| Crystal | Symmetry | System | Theory | Remark | Result | experiment |
|---|---|---|---|---|---|---|
| NbRu11 | R32 | - | PET-MAD-S 1.6 (machine-learned potential) | - | isotropic shear modulus μ (Hill approximation) 126.0 GPa; Hill-averaged Young's modulus 323.3 GPa; single-crystal elastic constant C11 415.7 GPa; single-crystal elastic constant C12 176.1 GPa; single-crystal elastic constant C13 139.3 GPa; single-crystal elastic constant C33 496.3 GPa | - |
| beta-trisilicon tetranitride | - | - | DFT (PBEsol) | - | enthalpy of formation -1.26 eV atom⁻¹ | formation enthalpy -1.226 eV/atom (powder, 298.15 K, fluorine combustion calorimetry) |
| trigonal Nb2CN | P-3m1, #164 | +1% isotropic strain within the (0001) plane | PET-OMat-S (machine-learned potential) | without LO-TO splitting | top zone-centre optical mode 681 cm-1 | - |
| SiSn | F-43m | - | hybrid DFT (HSE06) | - | calculated energy band gap 1.10 eV | - |
| Nb2O5 | Cmmm | +0.8% uniaxial strain along [100] | DFT (PBEsol) | - | a 3.861 Å; lattice parameter b 12.98 Å; length of lattice vector c 3.854 Å; calculated density 4.572 g cm⁻³; avg. NN distance r_NN 1.934 Å; minimum first-shell coordination distance d_min of O 1.899 Å | unstrained Nb2O5 (phase not stated): density 4.55 g/cm³ |
| orthorhombic CuBiSCl2 | Cmcm, #63 | - | vdW-DF-cx | - | effective mass of electrons 0.43 m₀ | - |
| Li3Bi | P63/mmc | +1.6% uniaxial strain along [11-20] | vdW-DF-C09 | - | volume 21.5 Å^3/atom | - |
| molybdenum(IV) sulfide | - | two-dimensional crystal, uniaxial ΔL/L_0 = +0.8% along the in-plane direction orthogonal to a shortest lattice vector | DFT-LDA | - | VBM depth below vacuum 6.02 eV | - |
| rhombohedral LiInPI | R3m, #160 | 2 GPa | DFT (PBEsol) | - | calculated E_g^dir 0.892 eV | - |
| GeSi2N4 | Cc | +1% biaxial strain in the (010) plane | PET-OMAD-S (machine-learned potential) | - | volume 10.3 Å^3/atom | - |
| rhombohedral ScTaC2 | R-3m, #166 | - | PET-OMAD-S (machine-learned potential) | - | enthalpy of formation -0.76 eV atom⁻¹ | - |
| orthorhombic AlB3N4 | Pmm2, #25 | - | PET-OMAD-S+D3(BJ) (machine-learned potential) | - | volume 9.6 Å^3/atom | - |
| 1T-SnSe2 | P-3m1 | +0.75% uniaxial strain along [11-20] | GW (G0W0 from PBE) | - | calculated energy band gap 0.66 eV | unstrained SnSe2 (CdI2 type, P-3m1): band gap 0.97 eV (single crystal, 300 K, indirect, forbidden transitions, optical absorption edge) |
| monoclinic Mo4S5Se3 | Cm, #8 | -3.6% isotropic strain within the (100) plane | PBE+D3(BJ) | - | first-shell S bond distance (max.) 2.384 Å; out-of-plane strain normal to (100) 1.405 % | - |
| PtCu | P-6m2 | - | SevenNet-0 (machine-learned potential) | - | enthalpy of formation -0.17 eV atom⁻¹ | - |
| trigonal Ni2Co5Pt3 | P3m1, #156 | - | DFT (PBEsol) | - | volume 12.1 Å^3/atom | - |
| trigonal NiAgIn3 | P3m1, #156 | - | DFT (PBE) | - | a 4.647 Å; length of lattice vector c 5.545 Å; calculated density 8.181 g cm⁻³; avg. NN distance r_NN 2.743 Å; minimum first-shell coordination distance d_min of Ni 2.715 Å; first-shell Ni bond distance (max.) 3.110 Å | - |
| cubic MnRh | Pm-3m, #221 | - | DFT (PBEsol) | - | volume 13.3 Å^3/atom | volume 14.20 Å³/atom (diffraction) |
| trigonal PbHgSSe | P3m1, #156 | - | DFT (PBEsol) | - | calculated energy band gap 0.16 eV | - |
| trigonal Sc2YN3 | P-3m1, #164 | - | DFT (PBEsol) | - | bulk modulus B_0 192 GPa | - |
| cubic carbon | Fd-3m, #227 | - | GW (G0W0 from PBE) | - | calculated E_g^dir 7.354 eV | smallest direct gap 7.3 eV (ultraviolet reflectance with Kramers-Kronig analysis) |
| trigonal Sn3Bi2 | P-3m1, #164 | - | DFT (PBE) | - | volume 34.0 Å^3/atom | - |
| CoMoS2Se2 | - | two-dimensional crystal | DFT (PBEsol) | - | density of electronic states g(E) within roughly 0.2 eV on either side of the Fermi level 0.579 states/eV per atom; spin polarisation in the vicinity of the Fermi level 52.52 %; maximum local spin moment 0.716 μ_B | - |
| tetragonal PbSi4Ge5 | I-4m2, #119 | - | PBEsol+SOC | - | density of electronic states g(E) within roughly 0.2 eV on either side of the Fermi level 0.071 states/eV per atom | - |